1. thallium zinc fluoride (TlZnF3) in Pm-3m: DFT-PBEsol calculated Eg 3.83 eV
2. Au2S in Pn-3m, at 4 GPa: DFT-HSE06 atomic volume 23.7 Å³ per atom; vs measured: Au2S (Pn-3m) at ambient pressure: volume = 21.09 Å³/atom (diffraction)